{"compound": "SnSiO4", "space_group": "Cmmm, no. 65", "system": "(010) face, t_film = 9.7 Å", "method": "PBE0@PBE", "ionization potential [eV]": 8.7}
{"compound": "Y2O3", "space_group": "R-3c, no. 167", "system": "(0001) face, t_film = 10.1 Å", "method": "PW91", "ionization potential [eV]": 3.6}
{"compound": "Cd2V2O7", "space_group": "C2/m, no. 12", "system": "(110) face, t_film = 16.6 Å", "method": "B3LYP", "ionization potential [eV]": 8.3}
{"compound": "rutile GeO2", "space_group": "P42/mnm", "system": "(100) surface, 4.4 Å film", "method": "LAK", "ionization potential [eV]": 9.1}
{"compound": "bulk Janus 3R-MoSSe", "system": "2D sheet, 1 monolayer", "method": "optB86b-vdW", "remark": "doubtful", "ionization potential [eV]": 6.2}
{"compound": "AlSb", "space_group": "F-43m", "system": "(110) surface, 13.1 Å film", "method": "PBEsol", "ionization potential [eV]": 4.9, "expt.": "ionisation energy 5.22 eV (single crystal, (110) face, 2e+17 carriers per cm³, 300 K, p-type, photoemission threshold)"}
{"compound": "Si2N2O", "space_group": "Cmc21", "system": "(010) surface, 11.1 Å film", "method": "PBE", "ionization potential [eV]": 6.6}
{"compound": "Bi2O2S", "space_group": "I4/mmm, no. 139", "system": "(101) face, t_film = 3.6 Å", "method": "PBE+D3(BJ)", "ionization potential [eV]": 5.1}
{"compound": "MgZnO2", "system": "film with its surfaces parallel to the (110) planes, thickness ≈ 8 Å, indexed as {100} in the underlying cubic cell, Sn substituted for the outermost Zn", "method": "HSE06@PBE", "ionization potential [eV]": 5.7}
{"compound": "BN", "space_group": "P-6m2, no. 187", "system": "2D sheet, thickness of 2 layers", "method": "r2SCAN", "remark": "doubtful", "ionization potential [eV]": 6.1}
{"compound": "Mg2Ge3O8", "system": "(100) film, about 10 Å thick (on the ordered crystal's own axes), with Zn for the outermost Mg", "method": "LAK", "ionization potential [eV]": 7.1}
{"compound": "Sb4S3Te3", "space_group": "C2/m, no. 12", "system": "(010) face, t_film = 8.1 Å", "method": "HSE06", "ionization potential [eV]": 5.2}
{"compound": "Sb2Te3", "space_group": "R-3m, no. 166", "system": "2D sheet, thickness of 3 layers", "method": "PBE+D3(BJ)", "ionization potential [eV]": 4.6}
{"compound": "MoW2Te6", "system": "2D sheet", "method": "LDA", "ionization potential [eV]": 5.0}
{"compound": "HgTe", "system": "film with its surfaces parallel to the (110) planes, film thickness ~14 Å", "method": "PBE", "ionization potential [eV]": 4.9}
{"compound": "WS2", "space_group": "P6_3/mmc, no. 194", "system": "2D sheet, thickness of 2 layers", "method": "rVV10", "ionization potential [eV]": 5.4, "expt.": "WS2 (R3m): ionisation energy 5.74 eV (film, 1 layer)"}
{"compound": "BeMgO2", "space_group": "P3m1", "system": "(11-20) surface, 9.1 Å film", "method": "r2SCAN", "ionization potential [eV]": 5.6}
{"compound": "PbSO3", "space_group": "P21/m", "system": "(010) surface, 8.0 Å film", "method": "r2SCAN", "ionization potential [eV]": 6.2}
{"compound": "In2SeS", "space_group": "Cm, no. 8", "system": "2D sheet, 1 monolayer", "method": "PBE+D3(BJ)", "remark": "doubtful", "ionization potential [eV]": 6.1}
{"compound": "AlBN2", "space_group": "Cm, no. 8", "system": "(010) face, t_film = 5.4 Å", "method": "PBEsol", "ionization potential [eV]": 5.1}